r²SCAN predicts that Mn2Co4SiGe (space group P4/nmm) (2 + 2 superlattice) has an enthalpy of formation of -0.40 eV/atom.
Measurements on GaPd (P213) find a formation enthalpy of -143 kJ/mol (give or take 0.024, by high-temperature direct synthesis calorimetry). TM predicts that GaPd (space group Pm-3m) has an enthalpy of formation of -0.64 eV/atom.
MS0 gives Cs3Cu2I (space group P4/mmm) (remark: doubtful: it includes the strain energy of another functional's geometry) an enthalpy of formation of -0.23 eV/atom.
optPBE-vdW gives VZn2Se2S2 (space group P-4) (2:2 superlattice) (remark: doubtful: it includes the strain energy of another functional's geometry) an enthalpy of formation of -0.68 eV/atom.